First-principles data

We ran a Pourbaix diagram (r2SCAN, with tabulated energies of ions and oxides) on LuScTi4Ni8Pd10 (P4/mmm) (pH: 1) and found that its energy above the Pourbaix hull at pH = 1 and E = 0.6 V is 1.91 eV/atom, its dissolved plus gaseous atom fraction on an O- and H-free basis (pH = 1, E = 0.6 V) is 58 % and its volume of O-bearing solid corrosion products normalized to the volume of material consumed (pH 1, 0.6 V) is 0.0.